[HSE06] RbKN6 (I422): calculated Eg^dir = 5.505 eV
[PBEsol] TiZrBi (P4/nmm): electronic DOS in a window of about ±0.2 eV centered on the Fermi energy = 1.335 states/eV per atom
[r2SCAN+D3(BJ)] Sb2Ga2SSe5 (Cm), uniaxial [001] strain of +1.5%: E_strain = 1.051 meV per atom, longitudinal stress in uniaxial tension (+) or compression (−) = 0.966 GPa
[optPBE-vdW] BaHfPb2O6 (P4mm): average volume per atom = 15.6 Å3/atom
[HSE06] Ti8Mn3Ag (P4/mmm): E_form = 0.24 eV atom⁻¹
[MACE-MPA-0 (machine-learned potential)] Pd5Al (Pmmn): lowest ω_opt(Γ) (< 0 if imaginary) = 40.66 cm^-1
[OFR2] CuFeS2 (I-4): electronic DOS in a window of about ±0.2 eV centered on the Fermi energy = 0.172 states/eV per atom, maximum local spin moment = 3.003 Bohr magnetons; vs observed: CuFeS2 (chalcopyrite, tetragonal, I-42d): ordered moment 3.23 μB (for Fe, 300 K, powder neutron diffraction)
[r2SCAN] PdSeBr (C2/m): calculated energy band gap = 0.78 eV
[HSE06] Ag2MgSnSe2Te2 (C2): E_form = -0.51 eV atom⁻¹
[MS2] ZrSiC2 (Pmm2): average volume per atom = 12.4 Å3/atom
[AM05] BaSn3S4 (Cmmm): lowest ω_opt(Γ) (< 0 if imaginary) = -117.2 cm^-1
[PBEsol] rhombohedral NiLa2MnO6 (R-3): D_calc = 7.191 g/cm3, average nearest-neighbor distance = 2.010 angstrom, length of lattice vector a = 5.466 angstrom, lattice parameter c = 13.05 angstrom, average Ni-site bond length (6 nearest neighbors) = 1.987 angstrom
[CHGNet 0.3.0 (machine-learned potential)] Zn2Ge2PAs3 (P1), uniaxial [100] strain of +1%: average volume per atom = 23.0 Å3/atom
[rSCAN] Ge6SnSi3C6 (Pm), +2% biaxial strain in the (001) plane: mh* (harmonic average over directions) = 0.395 m0
[SevenNet-l3i5 (machine-learned potential)] YSe (F-43m): relative energy (rocksalt phase = 0) = 503.4 meV per atom
[PBEsol] LaTiNi2Ge2 (P-3m1), +2% equibiaxial strain in (0001): calculated energy band gap = 0.00 eV
[OFR2] HfNbMo2N4 (P-3m1), P-3m1 ordering, 0% unlike pairs: electronic DOS in a window of about ±0.4 eV centered on the Fermi energy = 0.465 states/eV per atom
[CAM-B3LYP] BS (Fmm2): calculated Eg^dir = 7.543 eV
[HSE12] NbPt2 (Fd-3m) (remark: without LO-TO splitting): highest phonon wavenumber at q = 0 (without LO–TO splitting) = 308 cm^-1
[GW (G₀W₀@PBEsol)] C5H12N2S (P21/c), at 0.5 GPa: calculated Eg^dir = 6.453 eV
[HSEsol] SrCaPb2Te4 (Cmmm) (remark: doubtful: it includes the strain energy of another functional's geometry): energy difference ΔE with respect to the P2/m ordered configuration = -24.65 meV per atom
[BLYP+SOC] L12 PtNi3 (Pm-3m), spins ferromagnetic: magnetic moment per atom = 0.49 Bohr magnetons per atom; vs observed: PtNi3 (Cu3Au type, Pm-3m): saturation moment per atom 0.415 μB (0 K, ordered state)
[r2SCAN] Ca2Au2Ga3Al (Cm), +1.2% uniaxial strain along [100]: length of lattice vector a = 10.45 angstrom, unit cell dimension b = 4.453 angstrom, lattice parameter c = 6.791 angstrom, D_calc = 7.463 g/cm3, average nearest-neighbor distance = 2.734 angstrom, minimum first-shell distance around Al = 2.628 angstrom
[BLYP] YCuF6 (R-3m) (remark: doubtful): E_form = -2.83 eV atom⁻¹
[HSE06] Sn5Ge6C (Pm): calculated energy band gap = 0.00 eV
[TPSSh] PbHg2S2Se (Cmc21): calculated Eg^dir = 2.090 eV
[PBEsol+DMFT] NbIr2 (P6/mmm): largest persistent d-electron local moment in the paramagnet = 0.098 Bohr magnetons, instantaneous d-shell moment (maximum over sites) = 1.729 Bohr magnetons, mass enhancement m*/m = 1.044
[PET-OMat-S+D3(BJ) (machine-learned potential)] Mg2CdZnTe4 (Pmm2): average volume per atom = 32.2 Å3/atom
[SevenNet-l3i5 (machine-learned potential)] rocksalt NaF (Fm-3m): average volume per atom = 13.0 Å3/atom; vs observed: volume 12.44 Å³/atom (303 K, diffraction)
[PET-OMAD-S (machine-learned potential)] V3Ta4 (R-3): E_form = 0.03 eV atom⁻¹
[r2SCAN] Cr2ZrTi2CN4 (Imm2): electronic DOS in a window of about ±0.2 eV centered on the Fermi energy = 0.296 states/eV per atom, spin polarisation of the electronic states near the Fermi level = -7.83 %, maximum local spin moment = 2.720 Bohr magnetons
[HSE06] Ag2Au6GaSb (C2): average volume per atom = 18.2 Å3/atom